When the gadolinium platinum aluminum germanide Gd₃Pt₄Al₂Ge₂ [#63] is calculated with PBE+U, the magnetic moment is 2.0 μB/atom.
We ran PET-OMat-S (machine-learned potential) on PbCdSeTe [#160] (uniaxial strain ∥ [0001]: +0.8%) and found that its volume is 29 Å³/atom.
We ran GGA-PBEsol on the platinum cobalt silicide PtCoSi₂ [#31] and found that its volume is 13 Å³/atom.
We ran PET-MAD-S 1.6 (machine-learned potential) on Ti2Ni [Fd-3m] (+1.2% uniaxial strain along [001]) and found that its volume is 15 Å³/atom. When unstrained Ti2Ni (Fd-3m) is measured, the volume is 15.11 Å³/atom (diffraction).
When ordered In₀.₇₅Al₀.₂₅P₀.₅Sb₀.₅ [#38] is calculated with PBE+D3(BJ), the volume is 28 Å³/atom.
When Ta3Nb5N8 [P3m1] (+0.5% uniaxial strain along [0001]) is calculated with GGA-PBEsol, the volume is 11 Å³/atom.
When lanthanum hexaboride (LaB₆) [#221] (uniaxial strain ∥ [001]: +1.5%) is calculated with optB88-vdW, the theoretical band gap is 0.0 eV.
We ran GGA-PBEsol on gold (Au) and found that its density of states within about 0.2 eV of the Fermi level is 0.282 states/eV per atom, its mean Fermi velocity is 13.42 10⁵ m/s, its shear modulus (Hill average) is 25.10 GPa, its Young's modulus (Hill average) is 71.91 GPa, its elastic constant C11 is 195.9 GPa and its elastic constant C12 is 168.1 GPa. In the lab, it shows a shear modulus of 27.5 GPa, a Young's modulus of 82.7 GPa (wrought), a C11 of 192.3 GPa (single crystal, 300 K, adiabatic) and a C12 of 157 GPa (fcc).
We ran GGA-PBEsol on the lanthanum ruthenium germanide LaRu₂Ge₂ [#139] and found that its density is 8.813 g/cm³, its mean distance to the nearest neighbour is 2.604 Å, its lattice constant a is 4.271 Å, its lattice constant c is 10.05 Å and its mean distance from the Ru site to its 4 nearest neighbours is 2.430 Å. Experimentally, it has a = 4.314, c = 10.129 Å (polycrystal, X-ray diffraction).
We ran GGA-PBE on GeSi₂O₆ [#21] (uniaxial [001] strain of +1.6%, laterally clamped) and found that its uniaxial stress, positive in tension is 2.607 GPa.
When zinc monoxide (ZnO) (uniaxial [1-100] strain of +2%, laterally clamped) is calculated with PBE+U, the theoretical smallest direct gap is 1.464 eV. Measurements on unstrained ZnO (wurtzite, P63mc) find a band gap of 3.37 eV (bulk).
We ran SCAN on the lithium copper oxide LiCuO₂ [#166] (remark: not the ground state) and found that its largest spin moment on one atom is 0.999 μB.